formula, symmetry, system, experiment, functional, remark, result
PbSnBr4, R-3m, -, -, DFT-LDA, -, effective mass of electrons 0.38 m_e
ScGaO3, R32, "under biaxial strain of +2.4% in the (0001) plane, other dimensions fixed", -, GGA-PBE, -, lowest ω_opt(Γ) (< 0 if imaginary) 136.5 cm⁻¹
Al3PAs2, Cm, -, -, GGA-PBE, -, mh* (harmonic average over directions) 0.266 m_e; isotropic shear modulus μ (Hill approximation) 42.14 GPa; polycrystalline Young's modulus (Hill) 105.8 GPa; maximum phonon frequency at Γ (simulation cell) 402.4 cm⁻¹; energy relative to the Imm2 ordering 1.932 meV atom⁻¹
Ge2SnSiO8, P1, (001) plane strained biaxially by -0.75%, -, MACE-MPA-0 (machine-learned potential), -, volume per atom 17.9 Å^3/atom
B1 CrN, -, -, "density 6.1 g/cm³ (B1, X-ray density), a = 4.149 Å (face centred cubic)", GGA-PBE, not the ground state, crystallographic density Dx 6.164 g/cm^3; average nearest-neighbor distance 2.072 Å; lattice constant a 4.143 Å; Cr-site bond length averaged over the 6 nearest neighbours 2.072 Å
GeSi2N4, P21/m, (001) plane strained biaxially by -1%, -, HSE06@PBE, -, calculated min. direct gap 5.632 eV
CaZn2P2, P-3m1, (0001) plane strained biaxially by +2%, -, PBEsol+D3(BJ), -, mh* (harmonic average over directions) 0.243 m_e; strain energy 7.833 meV atom⁻¹; mean biaxial stress (tension positive) 3.627 GPa
CdMnTi2O6, R3, -0.75% biaxial strain in the (0001) plane, -, GGA-PBE, -, relative change in the (0001) interplanar spacing 0.674 %
Fe2Si5, P4/mmm, (001) plane strained biaxially by -1.5%, -, GGA-PBE, -, DOS within ~0.4 eV of EF 0.359 states/eV per atom; strain energy 6.458 meV atom⁻¹; mean biaxial stress (tension positive) -5.423 GPa
GaBi3Al4O12, R3, -, -, HSE06@PBE, -, calculated min. direct gap 3.887 eV
ordered Ru2Ge0.5Si0.5, P-6m2, -, -, GGA-PBEsol, -, DOS within ~0.2 eV of EF 1.323 states/eV per atom; spin polarization P close to the Fermi level -21.98 %; largest on-site spin moment 0.483 μB
InLi7O4, Pmmm, -, -, MACE-MPA-0 (machine-learned potential), -, lowest ω_opt(Γ) (< 0 if imaginary) -46.02 cm⁻¹
SnZnSe2, I4/mcm, -, -, PET-OMAD-S (machine-learned potential), doubtful, isotropic shear modulus μ (Hill approximation) 8.41 GPa; polycrystalline Young's modulus (Hill) 24.17 GPa; maximum phonon frequency at Γ (simulation cell) 119.0 cm⁻¹; ν (Hill average) 0.437
TaMoCo4Ni2, Amm2, -, -, DFT-LDA, -, formation energy from the elements -0.26 eV/atom
CoAl2, Cmmm, at 15 GPa, -, GGA-PBE, -, calculated E_gap 0.00 eV
ordered AlP0.5As0.5, P-4m2, -, -, GGA-PBEsol, -, lowest ω_opt(Γ) (< 0 if imaginary) 113.1 cm⁻¹
SnSiSe4, C2, -, -, SevenNet-l3i5 (machine-learned potential), -, formation energy from the elements -0.32 eV/atom
MgZn2O3, Cm, ordered Cm structure with 39% unlike-atom pairs, -, DFT-LDA, -, formation energy from the elements -2.11 eV/atom
ordered W0.5Mo0.5Te2, P21/m, -, -, GGA-PBEsol, -, DOS within ~0.4 eV of EF 0.336 states/eV per atom
In3BN4, Cmc21, -, -, PBE+D3(BJ), -, volume per atom 12.4 Å^3/atom
InTe, -, sheet, -, GGA-PBE, without LO-TO splitting, top zone-centre optical mode 196 cm⁻¹
OsBC, P-6m2, -, -, GGA-PBE, without LO-TO splitting, top zone-centre optical mode 1189 cm⁻¹
Ni6AuHg, P-6m2, (11-20) plane strained biaxially by +1.5%, -, GGA-PBEsol, -, volume per atom 12.5 Å^3/atom
ScInAl2O6, R3, "under biaxial strain of +2% in the (10-10) plane, other dimensions fixed", -, SevenNet-0 (machine-learned potential), -, strain energy 9.291 meV atom⁻¹; mean biaxial stress (tension positive) 6.930 GPa
WZ InP, -, -, "InP (P63mc): a = 4.142, c = 6.801 Å (nanostructure, X-ray diffraction); InP (cubic, F-43m): density 4.79 g/cm³", r²SCAN, -, crystallographic density Dx 4.707 g/cm^3; average nearest-neighbor distance 2.554 Å; lattice constant a 4.167 Å; unit-cell edge length c 6.841 Å; In-site bond length averaged over the 4 nearest neighbours 2.556 Å
HfZr2Nb2N5, R3m, uniaxial strain ε = -0.5% along [0001], -, r²SCAN, -, DOS within ~0.2 eV of EF 0.341 states/eV per atom; strain energy 0.283 meV atom⁻¹; σ_uniaxial (tensile > 0) -1.434 GPa
trigonal Se, -, (11-20) plane strained biaxially by -1%, "unstrained Se (trigonal, P3121): highest zone-centre phonon 29.5 meV (A1 mode, Raman)", PBE+D3(BJ), without LO-TO splitting, top zone-centre optical mode 206 cm⁻¹
WTi3O8, C2/m, -, -, r²SCAN, -, largest on-site spin moment 0.917 μB
10H-ZnS, P63mc, -0.8% biaxial strain in the (0001) plane, "unstrained ZnS (zinc blende, F-43m): band gap 3.7 eV", HSE06@PBE, -, calculated min. direct gap 3.362 eV
CuIn2Al3O8, Cm, -, -, GGA-PBE, -, largest on-site spin moment 0.083 μB
beta-Ag2Te, P21/c, (010) plane strained biaxially by -1.5%, -, GGA-PBEsol, -, strain energy 3.658 meV atom⁻¹; mean biaxial stress (tension positive) -1.815 GPa
CdMnZnS3, Imm2, -, -, DFT-LDA, not the ground state, total magnetic moment per atom 0.83 μB per atom